Computed values

Compound  Symmetry  System  observed  Functional  Remark  Result
Pt$_{3}$Cd$_{3}$Sn$_{2}$  Pm  -  -  PET-OMAD-S (machine-learned potential)  without LO-TO splitting  ω$_{max}$(Γ) 188 cm-1
Hf$_{4}$ZnSn  C2/m  +1.5% (001) biaxial strain  -  PET-OMat-S (machine-learned potential)  -  average volume per atom 21.3 Å³/atom
cubic silicon nitride  -  -  -  GGA-PBE  doubtful: it includes the strain energy of another functional's geometry  energy relative to the I$\bar{4}$3d phase 41.45 meV/atom
PbZn$_{4}$Se$_{5}$  I4/mmm  at 4.5 gigapascals  -  GGA-PBE  doubtful  near-Fermi-level density of states (DOS, window half-width ≈ 0.2 eV) 0.165 states/eV per atom
tungsten mononitride  I4/mmm  -  -  rev-vdW-DF2  -  near-Fermi-level density of states (DOS, window half-width ≈ 0.2 eV) 0.398 states/eV per atom; mean Fermi speed 3.834 10⁵ m/s
WPI  P-6m2  -  -  rev-vdW-DF2  -  heat of formation 0.22 eV/atom
rock-salt lanthanum arsenide  Fm$\bar{3}$m  -2.4% (001) biaxial strain  -  GGA-PBEsol  doubtful  near-Fermi-level density of states (DOS, window half-width ≈ 0.2 eV) 0.118 states/eV per atom
vanadium nitride  Fm$\bar{3}$m  lattice fixed to that of NbN  -  DFT-LDA  -  near-Fermi-level density of states (DOS, window half-width ≈ 0.2 eV) 1.227 states/eV per atom; mean Fermi speed 3.123 10⁵ m/s; spin polarisation of the electronic states near the Fermi level 31.13 %; highest spin magnetic moment among all atomic sites 0.529 μ_B
HfMoN2  P-6m2  -  -  r2SCAN+SOC  -  near-Fermi-level density of states (DOS, window half-width ≈ 0.2 eV) 0.399 states/eV per atom; mean Fermi speed 4.693 10⁵ m/s
Ag5Cu2Al5  P3m1  +4.5% shear strain between [1-100] and [11-20]  -  rev-vdW-DF2  doubtful  E$_{strain}$ 0.506 meV/atom
SnGe4S5  R3m  -  -  PET-OMat-S (machine-learned potential)  without LO-TO splitting  ω$_{max}$(Γ) 281 cm-1
NbAl  I4$_{1}$/amd  -  -  SevenNet-l3i5 (machine-learned potential)  -  average volume per atom 17.0 Å³/atom
GaB$_{2}$P$_{3}$  P3m1  -  -  r²SCAN  -  calculated minimum direct band gap 1.421 eV
TaNbN  Cm  -  -  r²SCAN  -  d$_{min}$(Ta–first shell) 2.140 Å; first-shell Ta bond distance (max.) 2.160 Å
InGa2N3  I-4m2  +2% biaxial strain in the (001) plane  -  CHGNet 0.3.0 (machine-learned potential)  without LO-TO splitting  ω$_{max}$(Γ) 542 cm-1
rock-salt hafnium carbide  -  -  bulk modulus = 242 GPa (B1 NaCl, 298 K)  GGA-PBEsol  -  bulk elastic modulus 255 GPa
CrTiMoN3  P3m1  -  -  PET-OMat-S (machine-learned potential)  without LO-TO splitting  ω$_{max}$(Γ) 563 cm-1
Sr$_{10}$As$_{5}$ClBr$_{4}$  R$\bar{3}$m  lattice fixed to that of Ba$_{10}$As$_{5}$ClBr$_{4}$  -  GGA-PBE  -  calculated minimum direct band gap 1.175 eV
GeSiO$_{4}$  Cmmm  -  -  HSEsol  -  calculated minimum direct band gap 4.646 eV
BaPd$_{2}$Sb$_{2}$  P4/mmm  -  -  CHGNet 0.3.0 (machine-learned potential)  without LO-TO splitting  ω$_{max}$(Γ) 171 cm-1
Sr$_{2}$SnPbO$_{6}$  P4/mmm  at 2 gigapascals  -  GGA-PBE  -  lattice parameter a 4.173 Å; cell parameter along the c axis 8.359 Å; ρ$_{calc}$ 6.812 g/cm^3; mean nearest-neighbour (NN) spacing 2.231 Å; d$_{min}$(Sr–first shell) 2.904 Å; first-shell Sr bond distance (max.) 3.003 Å
WNbO4  Cmmm  on the lattice of WVO4  -  GGA-PBE  -  mean nearest-neighbour (NN) spacing 1.947 Å; ⟨d$_{NN}$⟩ (Nb site, 6-fold coordination) 2.006 Å
ScInN2  Pmmn  -  -  GGA-PBE  without LO-TO splitting  ω$_{max}$(Γ) 550 cm-1
In$_{2}$Ga$_{3}$AlN$_{6}$  Cm  -0.75% (100) biaxial strain  -  MACE-MPA-0 (machine-learned potential)  -  average volume per atom 12.7 Å³/atom
ZrPtS4  P2/m  +1.5% biaxial strain in the (100) plane  -  rev-vdW-DF2  -  directionally averaged hole effective mass (harmonic mean) 0.586 m_0; E$_{strain}$ 3.685 meV/atom; average in-plane stress (σ$_{xx}$ + σ$_{yy}$)/2 (tensile > 0) 1.983 GPa
InGa6AlN8  Cm  -1.5% uniaxial strain along [100]  -  PBEsol+D3(BJ)  -  m$_{e}$* 0.17 m_0
hexagonal LaCl3  P63/m  -  -  GGA-PBEsol  -  average volume per atom 25.8 Å³/atom
Sc3In2GaN6  P3m1  -  -  revTPSS  -  directionally averaged hole effective mass (harmonic mean) 0.446 m_0
PtS2  P63mc  -  PtS2 (P-3m1): volume = 18.26 Å³/atom (diffraction)  rev-vdW-DF2  -  average volume per atom 19.4 Å³/atom
NaYZr$_{2}$O$_{6}$  Fm$\bar{3}$m  -  -  GGA-PBE  -  average volume per atom 14.0 Å³/atom
PdCuNiSn  F$\bar{4}$3m  -  -  PET-OMat-S (machine-learned potential)  -  stiffness matrix element C11 128.1 GPa; stiffness matrix element C12 150.0 GPa; stiffness matrix element C44 57.65 GPa
LaLuAl$_{2}$O$_{6}$  I$\bar{4}$2m  -  -  GGA-PBE  -  lattice parameter a 5.306 Å; cell parameter along the c axis 7.578 Å; ρ$_{calc}$ 7.221 g/cm^3; mean nearest-neighbour (NN) spacing 2.007 Å; d$_{min}$(La–first shell) 2.491 Å; first-shell La bond distance (max.) 2.895 Å